## rhombohedral MoS₂, uniaxially strained by +3% along [0001]
GFN1-xTB (tight binding) results
remark: doubtful: it relaxed to a cell whose proportions differ from the given one's by over 8%
cell volume per atom: 18.3 Å3/atom
lab value: unstrained MoS2 (R3m): volume = 17.68 Å³/atom (diffraction)

## RbGaH [No. 166]
MACE-MPA-0 (machine-learned potential) results
remark: doubtful: it relaxed to a cell whose proportions differ from the given one's by over 8%
bulk modulus B_0: 15 GPa

## SiSn [No. 156], (101̄0) biaxial strain, ε = +2.4%
HSE06 results
N(E) within ~0.2 eV of E_F: 0.105 states/eV per atom

## ScZrN [P-6m2]
HSE06 results
bulk modulus B_0: 129 GPa

## cotunnite-type PbBr2 [Pnma]
r²SCAN-L results
computed E_g^dir: 3.470 eV
lab value: optical gap = 3.97 eV (8 K, polarized reflectance)

## V₆Sn₂O [No. 225]
PET-OMat-S (machine-learned potential) results
remark: doubtful: the cell is unstable against strain in DFT
bulk modulus B_0: 101 GPa

## HfPt4 [I4/m], on the lattice of VPt4
SevenNet-l3i5 (machine-learned potential) results
remark: without LO-TO splitting
maximum zone-center phonon frequency (no LO-TO splitting): 182 cm-1

## In2Te5 [I4/m]
PET-OMAD-S+D3(BJ) (machine-learned potential) results
elastic tensor component C44: 17.29 GPa
ν_H: 0.240
isotropic aggregate V_P: 2.886 km s⁻¹
polycrystalline shear wave velocity: 1.687 km s⁻¹
Debye temperature from elastic constants: 178.0 K

## TiVAs [No. 129]
SCAN results
formation enthalpy: -0.49 eV per atom

## Sr₂CN₂BrI [No. 8]
r2SCAN results
hole effective mass m_h* harmonically averaged over directions: 1.304 m_0

## Y3PtZn2 [P-3m1]
r²SCAN+D3(BJ)-ATM results
cell volume per atom: 21.7 Å3/atom

## Ta₂NbRu [No. 123], -2.25% biaxial strain in (100), no Poisson relaxation
PBEsol results
lowest Γ-point phonon frequency excluding acoustic modes (imaginary reported as negative): 130.6 cm-1

## Cd₂STe [No. 115], uniaxially strained by +2.4% along [100]
TASK results
computed energy band gap: 1.75 eV

## PbSbNO₂ [No. 46]
PBEsol results
remark: doubtful
mean electronic dielectric constant ε_∞: 12.47
mean long-wavelength refractive index: 3.532

## Zr₃AlC₂ [No. 194], constrained to the Ti₃AlC₂ lattice
HSE06 results
N(E) within ~0.4 eV of E_F: 0.258 states/eV per atom

## Nb₅Ru [No. 123]
r2SCAN results
lattice parameter a: 3.239 Å
c lattice constant: 9.834 Å
volumetric mass density: 9.101 g/cc
mean nearest-neighbour (NN) spacing: 2.804 Å

## ZnAl₂SeTe₃ [No. 1], uniaxially strained by -0.75% along [001]
r2SCAN results
static relative permittivity: 9.4

## Fr₂TlGaCl₆ [No. 225]
r²SCAN+SOC results
effective mass of electrons: 0.40 m_0

## RbNiBiF₆ [No. 143]
r²SCAN+rVV10 results
remark: doubtful: it relaxed to a cell whose proportions differ from the given one's by over 8%
computed energy band gap: 3.29 eV

## AlTe [Fm-3m]
LDA results
remark: without LO-TO splitting
maximum zone-center phonon frequency (no LO-TO splitting): 152 cm-1

## AuGa₂ [No. 72]
HSE06 results
computed energy band gap: 0.00 eV
lab value: AuGa2 (CaF2 type, Fm-3m): band gap = 0 eV (a metal, no gap)

## CaZnAgSi₂ [No. 119]
PET-OMAD-S (machine-learned potential) results
cell volume per atom: 18.0 Å3/atom

## Ra₂LaBiO₆ [No. 148]
r2SCAN results
cell volume per atom: 17.6 Å3/atom

## K3SbTe3 [R3m]
PBEsol results
hole effective mass m_h* harmonically averaged over directions: 0.688 m_0
Voigt–Reuss–Hill shear modulus: 7.43 GPa
Hill-averaged Young's modulus: 18.86 GPa
elastic tensor component C11: 21.35 GPa
elastic tensor component C12: 5.73 GPa

## CsNbS3 [Amm2]
HSE06 results
effective mass of electrons: 0.73 m_0

## SrCd₂PbTeSe₃ [No. 6]
DD-r²SCANH results
computed energy band gap: 2.16 eV

## ZrZnBi [No. 139]
r2SCAN results
N(E) within ~0.2 eV of E_F: 0.479 states/eV per atom

## HfRuCoAl [No. 216]
mBEEF results
formation enthalpy: -0.81 eV per atom

## Zn₄S₃Te [No. 160]
r2SCAN results
cell volume per atom: 21.7 Å3/atom

## MoSi2-type Au₂Al, (110) biaxial strain, ε = +1%
PBEsol results
remark: without LO-TO splitting
maximum zone-center phonon frequency (no LO-TO splitting): 216 cm-1

## L12-ordered CrPt₃
HSE06 results
cell volume per atom: 14.8 Å3/atom
lab value: volume = 14.52 Å³/atom (diffraction)

## Sc₂S [No. 186]
PBEsol results
N(E) within ~0.2 eV of E_F: 0.906 states/eV per atom